Simulation summary

We ran PBEsol on CsCaP [P4/nmm] (at 4 GPa) and found that its volume is 29 Å³/atom. We ran r²SCAN on NiCuIn₄ [P4/mmm] (same cell size and shape as NiAgIn₄) and found that its lowest optical phonon at the zone centre (negative if imaginary) is 59.74 cm⁻¹. We ran HSE03 on InAlBP₃ [Pmn2₁] and found that its calculated smallest direct gap is 1.037 eV. We ran r²SCAN on RuCu₂Al₂ [Cm] and found that its density of states within about 0.2 eV of the Fermi level is 0.292 states/eV per atom, its Drude plasma energy (mean over directions) is 3.285 eV and its resistivity times mean free path, ρλ (mean over directions) is 21.03 10⁻¹⁶ Ω m². We ran PET-MAD-S 1.6 (machine-learned potential) on La₄Pd₂Zn₂BC [I4/mmm] (under uniaxial strain of -1.2% in the [100] direction) and found that its energy relative to the unstrained cell is 0.299 meV/atom and its uniaxial stress, positive in tension is -0.400 GPa. When Fe₃Si [Fm3̄m] (-2.4% strain along the [001] axis, no transverse cell relaxation) is calculated with HISS, the density of states within about 0.2 eV of the Fermi level is 0.227 states/eV per atom, the spin polarisation near the Fermi level is -4.20 % and the largest spin moment on one atom is 2.939 μB. When unstrained Fe3Si (D03, Fm-3m) is measured, the ordered moment is 2.3 μB (for Fe, B site, approximate, neutron diffraction). We ran PBEsol on Cd₄STe₃ [Amm2] (remark: without LO-TO splitting) and found that its highest zone-center phonon frequency is 243 cm-1. We ran r²SCAN on RbScGeCl₆ [P312] (under biaxial strain of -2.25% in the (101̄0) plane) and found that its calculated band gap is 3.4 eV. We ran WC+SOC on HfTaInAl [P4mm] (remark: doubtful) and found that its mean Fermi velocity is 3.969 10⁵ m/s. We ran r²SCAN on Mg₂HgZn₃S₆ [P3m1] and found that its volume is 22 Å³/atom. We ran r²SCAN on NbInO2 [R-3m] and found that its calculated band gap is 0.0 eV. When Ba3CaTe4 [P4/mmm] is calculated with PBEsol, the hole mass (harmonic mean over directions) is 0.361 m_e, the shear modulus (Hill average) is 18.68 GPa, the Young's modulus (Hill average) is 47.24 GPa, the elastic constant C11 is 56.72 GPa and the elastic constant C12 is 33.27 GPa. We ran HSE06 on Be2Cd2ZnHgS6 [Cm] (+2.25% shear strain between [100] and [010]) and found that its calculated band gap is 2.4 eV. When Al₆N₅P [P31m] (under biaxial strain of -1.2% in the (0001) plane) is calculated with HSE06, the calculated band gap is 4.5 eV. When CaH₄O₂Br₂ [C2/m] is calculated with SevenNet-0 (machine-learned potential), the lowest optical phonon at the zone centre (negative if imaginary) is 26.04 cm⁻¹. When BiSbSTeSe [Cm] (+2% (100) biaxial strain, out-of-plane dimension fixed) is calculated with rVV10, the energy relative to the unstrained cell is 6.740 meV/atom and the mean in-plane stress, positive in tension is 1.675 GPa. We ran HSE06 on 1T-PtTe₂ (-2.4% (0001) biaxial strain, out-of-plane dimension fixed) and found that its calculated band gap is 0.0 eV. In the lab, PtTe2 (1T monolayer, P-3m1) shows a band gap of 0.51 eV (monolayer, film, scanning tunneling spectroscopy). When LaBr₂ [R3m] (under biaxial strain of +2.4% in the (0001) plane) is calculated with vdW-DF-cx (remark: without LO-TO splitting), the highest zone-center phonon frequency is 180 cm-1. We ran PET-OMat-S+D3(BJ) (machine-learned potential) on AuAlS2 [P2/c] and found that its volume is 18 Å³/atom. We ran PBEsol on Hf2RuPd [Fm-3m] (remark: doubtful: two programs disagree under PBEsol) and found that its electron-phonon coupling constant λ is 0.651. We ran PBEsol on zinc-blende SiGe and found that its bulk modulus is 81 GPa. When Ge₃Si₅ [P4̄m2] (+3.6% (110) biaxial strain, out-of-plane dimension fixed) is calculated with rev-vdW-DF2, the energy relative to the unstrained cell is 29.80 meV/atom and the mean in-plane stress, positive in tension is 5.701 GPa. We ran PBEsol+D3(BJ) on MgAu₂GeS₄ [I4̄] (remark: doubtful: the gap is so narrow that the bands may be inverted) and found that its mean electron effective mass is 0.07 m_e. When LiZrRhSn [F4̄3m] is calculated with MVS (remark: doubtful), the hole mass (harmonic mean over directions) is 0.935 m_e. When MoN₂ [P6₃/mmc] (under uniaxial strain of +0.8% in the [11̄00] direction) is calculated with RS-DDH, the calculated band gap is 1.4 eV. We ran r²SCAN on EuNi3 [R-3m] and found that its formation energy is -0.1 eV/atom. When KAuI₂ [C2/m] (same cell size and shape as TlAuI₂) is calculated with PBEsol, the static dielectric constant is 6. When Sn₂AuI₇ [P1̄] is calculated with MACE-MPA-0+D3(BJ) (machine-learned potential), the formation energy is -0.6 eV/atom. When BaSeBr [Immm] is calculated with optPBE-vdW, the formation energy is -2.0 eV/atom. When LiPd₂Ni₉ [P3̄m1] is calculated with PBEsol, the elastic constant C13 is 104.7 GPa, the elastic constant C33 is 357.6 GPa, the elastic constant C44 is 76.11 GPa, the largest spin moment on one atom is 0.623 μB, the Poisson's ratio (Hill average) is 0.296 and the longitudinal speed of sound in a polycrystal is 5.846 km/s. We ran r²SCAN on BaSi2 [P4332] (+2.4% biaxial strain in the (001) plane, other dimensions held) and found that its lowest optical phonon at the zone centre (negative if imaginary) is 52.93 cm⁻¹. When LaSF [R3̄m] is calculated with PBEsol (remark: without LO-TO splitting), the highest zone-center phonon frequency is 371 cm-1.